Calculated properties

r²SCAN+D3(BJ) run on SnSSe (space group Pm, #6) finished: harmonic average of the effective mass of holes over crystal directions = 0.663 mₑ
r²SCAN run on VS2H (space group R3m, #160), +3% uniaxial strain along [1-100], other dimensions held finished: harmonic average of the effective mass of holes over crystal directions = 1.492 mₑ
r²SCAN+D3(BJ) run on 3R-WS2 (space group R3m), +3% shear strain between [1-100] and [11-20] finished: harmonic average of the effective mass of holes over crystal directions = 0.639 mₑ, energy difference ΔE with respect to the unstrained lattice = 5.003 meV/atom, tangential stress = 2.968 GPa [measured: WS2 (single-layer 2H, P63/mmc): hole mass = 0.45 m_e (monolayer, doped, 85 K, ARPES)]
GGA-PBEsol run on CaGeAs2O8 (space group C2/m, #12) (remark: doubtful) finished: harmonic average of the effective mass of holes over crystal directions = 1.914 mₑ
r²SCAN run on CsGaCdCl6 (space group P312, #149) (remark: doubtful) finished: harmonic average of the effective mass of holes over crystal directions = 3.205 mₑ
r²SCAN run on ordered Hf0.5Ti1.5SiC3 (space group P3m1, #156), +2.4% uniaxial strain along [11-20] (remark: doubtful) finished: harmonic average of the effective mass of holes over crystal directions = 3.023 mₑ
GGA-PBEsol run on InCuTiCl6 (space group P312, #149), +1.5% biaxial strain in the (0001) plane, other dimensions held (remark: doubtful: the gap is so narrow that the bands may be inverted) finished: harmonic average of the effective mass of holes over crystal directions = 0.980 mₑ
r²SCAN run on Ag2ZnSiTe4 (space group I-4, #82), on the lattice of Na2ZnSiTe4 finished: harmonic average of the effective mass of holes over crystal directions = 0.228 mₑ